Simulation summary

- LaAg5 (F-43m): r²SCAN lattice constant a 7.890 Å, density 9.170 g/cm³, mean distance to the nearest neighbour 2.935 Å
- TaPd9Ga2 (I4/mmm), I4/mmm order with 67% unlike pairs: HSE (remark: doubtful: it includes the strain energy of another functional's geometry) energy relative to the P4/mmm order 21.32 meV/atom
- hexagonal tungsten mononitride (P-6m2), +1.5% uniaxial strain along [0001]: GGA-PBEsol volume 10.2 Å³/atom; vs observed: unstrained WN (P-6m2): volume 10.23 Å³/atom (diffraction)
- Pb6SiGeO2 (P4/mmm), on the lattice of Ca6SiGeO2: HSE density of states within about 0.2 eV of the Fermi level 0.133 states/eV per atom
- KMn2S2 (I4/mmm): PBEsol+SOC (remark: doubtful: the result may owe much to the strain of another method's geometry) net magnetic moment 0.67 μB/atom
- Ga3AlAs3Sb (R3m): HSE formation energy -0.42 eV/atom
- Ag2HgGeSOTe2 (P1), +0.5% biaxial strain in the (001) plane: HSE calculated smallest direct gap 0.310 eV
- BiCoO3 (bismuth cobaltate) (R3m): GGA-PBEsol (remark: doubtful) formation energy -1.10 eV/atom
- ordered BaAl0.5Ga0.5SnH (P3m1): SG4 (remark: doubtful: it includes the strain energy of another functional's geometry) formation energy -0.53 eV/atom
- Sc4RuAu2Ga (R-3m): SG4 volume 18.1 Å³/atom
- ordered SrZn2Ge0.5Si1.5 (P-4m2): PET-MAD-S 1.6 (machine-learned potential) lowest optical phonon at the zone centre (negative if imaginary) 45.11 cm⁻¹
- Ni5CdP (P4/mmm), on the lattice of Ni5InP: r²SCAN elastic constant C33 256.9 GPa, elastic constant C44 71.90 GPa, Poisson's ratio (Hill average) 0.331, longitudinal speed of sound in a polycrystal 5.627 km/s, transverse speed of sound in a polycrystal 2.826 km/s, elastic Debye temperature 410.7 K
- PtCo4Ni3 (P3m1): r2SCAN+rVV10 volume 11.4 Å³/atom
- ordered Cd0.2Hg0.8Se (I-4), -3% biaxial strain in the (001) plane: r²SCAN energy relative to the unstrained cell 6.654 meV/atom, mean in-plane stress, positive in tension -1.201 GPa
- ordered WPtS1.5Se2.5 (Pm): TM density of states within about 0.4 eV of the Fermi level 0.218 states/eV per atom
- C2H8MgN2O4S2 (P21/c), at 4 GPa: r2SCAN+D3(BJ) mean electron effective mass 1.42 m_e
- NaPuCO5 (P63/mmc), +3.6% biaxial strain in the (11-20) plane, other dimensions held: GGA-PBEsol largest spin moment on one atom 2.364 μB, energy relative to the unstrained cell 9.167 meV/atom, mean in-plane stress, positive in tension 2.911 GPa
- Ga4Al2As3Sb3 (P3m1): HSE calculated smallest direct gap 0.356 eV
- AgF2 (argentic fluoride) (Immm), +1.5% biaxial strain in the (010) plane: MS-B86bl density of states within about 0.2 eV of the Fermi level 0.462 states/eV per atom, mean Fermi velocity 2.467 10⁵ m/s
- vacancy-ordered double perovskite cesium hexachlorotellurate(IV): HSE bulk modulus 9 GPa
- YbPdAs (P-62m), at 4 GPa: r²SCAN (remark: doubtful: the pseudopotential, basis or grid may have caused an error) lattice constant a 6.741 Å, lattice constant c 4.148 Å, density 10.81 g/cm³, mean distance to the nearest neighbour 2.696 Å, shortest distance from Pd to its first shell of neighbours 2.614 Å, longest distance from Pd to its first shell of neighbours 3.231 Å; vs observed: YbPdAs (hexagonal ZrNiAl-type, P-62m) at ambient pressure: a = 7.002, c = 3.914 Å (300 K, powder neutron diffraction)
- InGaAl2BAs5 (Cm): HSE formation energy -0.33 eV/atom
- Nb2MoNi (P4/mmm): MACE-MPA-0 (machine-learned potential) lowest optical phonon at the zone centre (negative if imaginary) 97.39 cm⁻¹
- antiperovskite Ca3SnO, +1.5% biaxial strain in the (110) plane: GGA-PBEsol volume 22.4 Å³/atom; vs observed: unstrained Ca3SnO (Pm-3m): volume 22.59 Å³/atom (diffraction)